DFT results

With PBEsol, we obtain for the Fe-Ga compound Fe3Ga2 [R-3m] (remark: without LO-TO splitting) a highest zone-center phonon of 270 cm-1.

With PBEsol, we obtain for ZrNiCuSi2 [I-4m2] (remark: without LO-TO splitting) a highest zone-center phonon of 514 cm-1.

Calculations on niobium vanadium carbide (Nb4VC5) [C2/m] with PBEsol (remark: without LO-TO splitting) yield a highest zone-center phonon of 675 cm-1.

Calculations on magnesium yttrium hafnium oxide (MgY2HfO6) [P21/c] with MACE-MPA-0 (machine-learned potential) (remark: without LO-TO splitting) yield a highest zone-center phonon of 664 cm-1.

With SevenNet-0 (machine-learned potential), we obtain for LaTeO4F [C2/m] (remark: without LO-TO splitting) a highest zone-center phonon of 813 cm-1.

With SevenNet-l3i5 (machine-learned potential), we obtain for the Ca-Au-In compound CaAu2In [P63/mmc] (remark: without LO-TO splitting) a highest zone-center phonon of 163 cm-1.

With SevenNet-0 (machine-learned potential), we obtain for strontium pyroniobate (Sr2Nb2O7) [C2/m] (remark: without LO-TO splitting) a highest zone-center phonon of 820 cm-1. As measured, Sr2Nb2O7 (Cmc21) has a highest zone-centre phonon of 864.9 cm⁻¹ (300 K, Raman scattering).

Calculations on the La-Zn-Ga compound La3Zn2Ga [Cmmm] with PBEsol (remark: without LO-TO splitting) yield a highest zone-center phonon of 149 cm-1.

Calculations on Mo3S3SeTe2 [Cm] with rVV10 (remark: without LO-TO splitting) yield a highest zone-center phonon of 391 cm-1.

Calculations on chromium zirconium sulfide (Cr2ZrS4) [C2/m] with PET-OMat-S (machine-learned potential) (remark: without LO-TO splitting) yield a highest zone-center phonon of 351 cm-1.

Calculations on Mg2GeSiN4 [Pmn21] with PBEsol (remark: without LO-TO splitting) yield a highest zone-center phonon of 856 cm-1.

With PET-OMAD-S (machine-learned potential), we obtain for the Sc-Zr-Ga compound ScZrGa4 [Imm2] (remark: without LO-TO splitting) a highest zone-center phonon of 238 cm-1.

Calculations on SrMgZn2 [R-3m] with LDA (remark: without LO-TO splitting) yield a highest zone-center phonon of 311 cm-1.

Calculations on BaSrPtSi [R3m] with PBEsol (remark: without LO-TO splitting) yield a highest zone-center phonon of 287 cm-1.

With MACE-MPA-0 (machine-learned potential), we obtain for zirconium gallium nitride (Zr10Ga6N) [P-31m] (remark: without LO-TO splitting) a highest zone-center phonon of 349 cm-1.

With PBEsol, we obtain for the Mn-Fe-Ga compound MnFe2Ga [Immm] (remark: without LO-TO splitting) a highest zone-center phonon of 323 cm-1.

With MACE-MPA-0+D3(BJ) (machine-learned potential), we obtain for SrCuBiS3 [P21/m] (remark: without LO-TO splitting) a highest zone-center phonon of 275 cm-1.

With PET-OMAD-S (machine-learned potential), we obtain for SrPt2ZnGe [I-4m2] (remark: without LO-TO splitting) a highest zone-center phonon of 207 cm-1.

Calculations on HfSbS4 [C2/m] with rVV10 (remark: without LO-TO splitting) yield a highest zone-center phonon of 316 cm-1.

Calculations on the Ni-Ag-Zn compound NiAg2Zn5 [I4/mmm] with MACE-MPA-0 (machine-learned potential) (remark: doubtful: it relaxed to a cell whose proportions differ from the given one's by over 8%; without LO-TO splitting) yield a highest zone-center phonon of 181 cm-1.

Calculations on AlB2P2As [C2] with PBEsol (remark: without LO-TO splitting) yield a highest zone-center phonon of 701 cm-1.

With PBEsol, we obtain for potassium lithium thorium sulfide (K2Li2ThS4) [C2/m] (remark: without LO-TO splitting) a highest zone-center phonon of 408 cm-1.

Calculations on the Nb-Rh-Al compound NbRh4Al5 [P4/mmm] with PBEsol (remark: without LO-TO splitting) yield a highest zone-center phonon of 407 cm-1.

With MACE-MPA-0 (machine-learned potential), we obtain for Heusler HfPd2Sn [Fm-3m] (remark: without LO-TO splitting) a highest zone-center phonon of 152 cm-1.

With PBEsol, we obtain for vanadium chromium germanide (V3Cr3Ge2) [R32] (remark: without LO-TO splitting) a highest zone-center phonon of 322 cm-1.

With PBEsol, we obtain for Pd4Au5 [I4/mmm] (remark: without LO-TO splitting) a highest zone-center phonon of 177 cm-1.

With PBEsol, we obtain for the Mn-Fe-Pt-Ni compound MnFe3PtNi3 [P4mm] (remark: without LO-TO splitting) a highest zone-center phonon of 287 cm-1.

With MACE-MPA-0 (machine-learned potential), we obtain for the Nb-Cu-Zn compound NbCu2Zn3 [P4/mmm] (remark: doubtful: it relaxed to a cell whose proportions differ from the given one's by over 8%; without LO-TO splitting) a highest zone-center phonon of 218 cm-1.

Calculations on the Ag-Al compound AgAl5 [P-3m1] with EAM (force field) (remark: without LO-TO splitting) yield a highest zone-center phonon of 298 cm-1.

With SevenNet-l3i5+D3(BJ) (machine-learned potential), we obtain for rubidium rhenium iodide (Rb2ReI6) [Fm-3m] (remark: not the ground state; without LO-TO splitting) a highest zone-center phonon of 156 cm-1.

Calculations on potassium barium cadmium telluride (K2BaCd2Te4) [C2/m] with PBEsol (remark: without LO-TO splitting) yield a highest zone-center phonon of 160 cm-1.

With PBEsol, we obtain for the Ti-Co-Al compound TiCo3Al2 [P4/mmm] (remark: without LO-TO splitting) a highest zone-center phonon of 394 cm-1.